| Formula | Space group | System | Functional | Cell volume per atom [Å³ per atom] | experiment |
|---|---|---|---|---|---|
| MgHg2Te3 | Imm2 | at a pressure of 2 GPa | r2SCAN meta-GGA | 33.3 | - |
| V3FeO6 | R3 | - | HSE03 | 10.2 | - |
| CaZnAl | P4/nmm | - | vdW-DF-cx | 22.2 | - |
| In2Ga2Sb3As | P3m1 | (0001) in-plane biaxial strain of -1.5% | PET-MAD-S 1.6 (machine-learned potential) | 29.7 | - |
| beta-Sn | - | (100) in-plane biaxial strain of +1.2% | DFT (PBEsol) | 27.0 | unstrained Sn (I41/amd): volume 27.05 Å³/atom (diffraction) |
| Sc2SiTe | R3m | - | DFT-LDA | 21.6 | - |
| Cu2Ag5 | C2/m | - | DFT (PBEsol) | 15.2 | - |
| In2Al2P3As | P-4m2 | - | GFN1-xTB (tight binding) | 24.0 | - |
| BiInO3 | R3c | - | PET-OMAD-S (machine-learned potential) | 14.3 | BiInO3 (Pna21): volume 13.99 Å³/atom (diffraction) |
| CaBe2PAs | I4mm | - | TM | 16.1 | - |
| KNaZr2O6 | Cm | - | DFT (PBEsol) | 13.9 | - |
| Na3AuSe2 | R-3c | - | PET-OMat-S (machine-learned potential) | 26.8 | - |
| CsSrInI6 | P312 | - | DFT (PBEsol) | 51.2 | - |
| B2PSb | R3m | at a pressure of 4 GPa | PET-OMAD-S (machine-learned potential) | 14.1 | - |
| TiRhCuGa | F-43m | -2.4% biaxial strain in the (111) plane | DFT (PBEsol) | 13.3 | - |
| B3N2P | I-4m2 | - | AM05 | 7.6 | - |
| 2H-Ag | - | (11-20) in-plane biaxial strain of -1% | EAM (force field) | 16.9 | unstrained Ag (P63/mmc): volume 17.81 Å³/atom (diffraction) |
| Ni2PdS4 | Cmmm | - | MS1 | 15.8 | - |
| Ta4Mo3 | P6/mmm | - | DFT-LDA | 16.8 | - |
| AlBP2 | P-4m2 | - | r²SCAN0 | 15.6 | - |
| La4BiSbO4 | Cmmm | - | DFT (PBEsol) | 22.5 | - |
| NaSe | P-1 | - | PET-OMat-S+D3(BJ) (machine-learned potential) | 26.2 | - |
| VGa | Cmcm | - | MACE-MPA-0 (machine-learned potential) | 14.1 | - |
| LaSc2N | R-3m | - | rev-vdW-DF2 | 20.3 | - |